How well do first-principles methods describe YbAgSb (Pnma)?

### Volume
| source | value | notes |
|---|---|---|
| DFT-PBE | 24.77 Å³/atom | calculated |
| r²SCAN+rVV10 | 23.81 Å³/atom | calculated |
| DFT-r2SCAN | 24.31 Å³/atom | calculated |
| lab | 24.57 Å³/atom | diffraction |